Calculated properties

Formula; Space group; Functional; Volume [Å³/atom]; expt.
LaNbO4; P-4m2; PBEsol; 12.3; LaNbO4 (C2/c): volume = 13.85 Å³/atom (diffraction)
zinc-blende GaAs; F-43m; PBE+D4; 22.9; volume = 22.59 Å³/atom (diffraction)